Computed values

ZnS2 [P-421m]; r2SCAN; heat of formation: -0.50 eV per atom
Hg2SiO4 [Fddd]; r2SCAN+rVV10; heat of formation: -1.55 eV per atom
half-Heusler InLiGe; r2SCAN+rVV10; heat of formation: -0.32 eV per atom
Al2CuTe3I [Cm, No. 8]; HSE06+D3; heat of formation: -0.47 eV per atom
Cu3Mg5Sb5 [Imm2, No. 44]; r2SCAN; heat of formation: -0.33 eV per atom
Cs3MgP3H4O4 [P-1, No. 2]; r2SCAN; heat of formation: -1.46 eV per atom
BiICl2 [C2, No. 5]; vdW-DF3-opt2; heat of formation: -0.89 eV per atom
MgCu2-type SrAl2 [Fd-3m]; PBE; heat of formation: -0.26 eV per atom
W6Hf2Ce [P-3m1, No. 164], without spin polarization; PBE; heat of formation: 0.00 eV per atom
GaPd5P [P4/mmm, No. 123]; r2SCAN; heat of formation: -0.58 eV per atom
BiTlO2Cl2 [Pmma, No. 51], without spin polarization; optB86b-vdW; heat of formation: -1.05 eV per atom
uranyl metaborate [C2/c, No. 15]; r2SCAN+rVV10; heat of formation: -2.89 eV per atom [experiment: formation enthalpy = -2543 kJ/mol (298.15 K, reaction calorimetry)]
AcCoSb2 [P4/nmm]; r2SCAN; heat of formation: -0.68 eV per atom
CsHf3Sb2 [P4/mmm]; r2SCAN+rVV10; heat of formation: -0.55 eV per atom
CaYAu [F-43m]; r2SCAN; heat of formation: -0.50 eV per atom
BaAl4 [I4/mmm]; r2SCAN+rVV10; heat of formation: -0.28 eV per atom [experiment: formation enthalpy = -28 kcal/mol (298 K)]
SnInF3 [R3c, No. 161]; optB86b-vdW; heat of formation: -2.09 eV per atom
Sc2Co3Si5 [P4/mnc]; PBEsol; heat of formation: -0.82 eV per atom
RbLaBe4N4 [P4/nbm]; r2SCAN; heat of formation: -1.16 eV per atom
Tm2LiAsS2 [P6_3/mmc, No. 194]; HSE06; heat of formation: -1.89 eV per atom
tribarium tungstate [Fm-3m, No. 225]; r2SCAN; heat of formation: -2.83 eV per atom
Ga2ZnRuNi2 [P-3m1, No. 164]; r2SCAN; heat of formation: -0.32 eV per atom
BiPbPdAc [P4/nmm, No. 129]; r2SCAN; heat of formation: -0.66 eV per atom
AgMgVO4 [Pnma]; r2SCANh; heat of formation: -2.24 eV per atom
layered double perovskite Co2LaBaO6; r2SCAN+U; heat of formation: -2.18 eV per atom
CsPd2Pb [P4/nmm]; r2SCAN+rVV10; heat of formation: -0.03 eV per atom
Li2Pt [P6/mmm]; PBE; heat of formation: -0.54 eV per atom
LaTaC2 [P4/nmm]; r2SCAN; heat of formation: -0.46 eV per atom
spinel Al2HgS4; r2SCAN; heat of formation: -0.97 eV per atom
Pb2EuAs2 [P-3m1, No. 164]; PBE; heat of formation: -0.57 eV per atom
PbZrCo2 [Fm-3m, No. 225]; r2SCAN; heat of formation: -0.10 eV per atom
SrLa2Cu6 [P6/mmm]; r2SCAN; heat of formation: -0.14 eV per atom